Within sX-LDA, C₄H₄I₂ZnN₂ [Imma] is found to have a calculated min. direct gap of 2.586 eV and a hole effective mass mh* harmonically averaged over directions of 0.699 mₑ.
Within optB88-vdW+U, Ba₂CdUO₆ [Fm3̄m] is found to have a calculated min. direct gap of 2.955 eV.
Within CAM-B3LYP, Lu₂SSe₂ [Immm] is found to have a calculated min. direct gap of 5.200 eV.
Within r2SCAN, Rb₂BaCd₂S₄ [C2/m] is found to have a calculated min. direct gap of 2.137 eV.
Ba₂BiTaO₆ [Pmm2] (-1% uniaxial strain along [010]) was studied in PBEsol, where its calculated min. direct gap equals 2.294 eV. Measurements on Ba2BiTaO6 (R-3) find a band gap of 3.2 eV (film, 40 nm, optical absorption).
Al₂Br₃I₃ [P6̄] (at 3 GPa) was studied in r2SCAN+D3(BJ), where its calculated min. direct gap equals 2.847 eV.
Na4UO5 [I4/m] (+1.5% uniaxial strain along [001]) was studied in r2SCAN0, where its calculated min. direct gap equals 5.117 eV.
K₂CdZnF₆ [Fm3̄m] (on the lattice of Rb2CdZnF6) was studied in HSE06, where its calculated min. direct gap equals 5.436 eV.
Within WC, KTlO [C2/m] (-3.6% uniaxial strain along [010]) is found to have a calculated min. direct gap of 1.734 eV.
CsGeO₆I [P312] was studied in vdW-DF3-opt2, where its calculated min. direct gap equals 2.505 eV.
HgGe₂O₅ [P1̄] was studied in r2SCAN, where its calculated min. direct gap equals 1.819 eV.
Rb₂Ag₂HfTe₄ [C2/m] (+2% biaxial strain in the (001) plane) was studied in ωB97X, where its calculated min. direct gap equals 4.973 eV.
ilmenite-type CaSnO₃ (-3% biaxial strain in the (0001) plane) was studied in PBEsol+D3(BJ), where its calculated min. direct gap equals 3.665 eV.
Within r2SCAN+rVV10, La₂PbI₂ [R3̄m] (-1% biaxial strain in the (001) plane) is found to have a calculated min. direct gap of 0.503 eV.
GeSb₄Se₇ [P3̄m1] (at 2 GPa) was studied in LAK, where its calculated min. direct gap equals 0.193 eV.
Within LDA, stannite Cu₂ZnSiTe₄ (+3% uniaxial strain along [110]) (remark: doubtful: the gap is so narrow that the bands may be crossed or inverted) is found to have a calculated min. direct gap of 0.059 eV. Measurements on unstrained Cu2ZnSiTe4 (tetragonal, I-42m) find a band gap of 1.47 eV.
Y2Ge2O7 [P43212] was studied in DSH, where its calculated min. direct gap equals 7.531 eV.
Within HSE06+D3(BJ), CTe2 [P42/mnm] is found to have a calculated min. direct gap of 1.875 eV.
Within LDA, TeAsBr [P3m1] (on the lattice of TeAsI) is found to have a calculated min. direct gap of 1.160 eV.
CsNa₂CdF₅ [Immm] was studied in r2SCAN, where its calculated min. direct gap equals 5.176 eV.
Within DD-r2SCANH, SnCl3Br [Pmn21] is found to have a calculated min. direct gap of 6.684 eV.
Within HSE06, Ge₄Si₃ [R3m] is found to have a calculated min. direct gap of 1.343 eV.
SnGe₂S₃ [P2₁/m] was studied in vdW-DF-C09 (remark: doubtful: the gap is so narrow that the bands may be crossed or inverted), where its calculated min. direct gap equals 0.382 eV.
Within r2SCANh, C10H12N2O8S2 [P-1] (at 2 GPa) is found to have a calculated min. direct gap of 4.866 eV.
PdTeO₃ [P2₁/m] (+2% biaxial strain in the (001) plane, other dimensions held) was studied in GW (G₀W₀@r2SCAN), where its calculated min. direct gap equals 2.316 eV and its median of the energy distribution of optical transitions equals 6.837 eV.
Within HSE06+D3, C₅FeO₅ [C2/c] is found to have a calculated min. direct gap of 4.938 eV.
CH₇N₇O₄ [Pc] (-3% biaxial strain in the (001) plane, other dimensions held) was studied in HISS, where its calculated min. direct gap equals 4.150 eV.
Within DD-RSH-CAM, PbGeSeO6 [P312] is found to have a calculated min. direct gap of 4.578 eV.
BaBiCuSe₃ [Cmcm] (on the lattice of BaBiCuTe3) was studied in PBEsol, where its calculated min. direct gap equals 0.651 eV.
Within vdW-DF3-opt2, CSe₂ [Cmce] is found to have a calculated min. direct gap of 2.441 eV.
Within rev-vdW-DF2, Mg2Al2S2Se3 [P-3m1] is found to have a calculated min. direct gap of 1.381 eV.
Within HSE06+D3, C₆H₈FNS₂ [P4₁] is found to have a calculated min. direct gap of 4.898 eV.